DFT results

AgAlSiS4 (space group C2) | DFT-PBEsol | volume: 21.4 Å³/atom
Sb2O3 (space group P63mc), at 8 GPa | MS-B86bl | volume: 13.0 Å³/atom; vs experiment: Sb2O3 (Fd-3m) at ambient pressure: volume = 17.17 Å³/atom (diffraction)
Sb2Te3 (space group P-3m1) | CHGNet 0.3.0+D3(BJ) (machine-learned potential) | volume: 31.5 Å³/atom; vs experiment: Sb2Te3 (R-3m): volume = 31.24 Å³/atom (diffraction)
FeCo2B (space group Pnma), +0.5% biaxial strain in the (100) plane | MACE-MPA-0 (machine-learned potential) | volume: 9.6 Å³/atom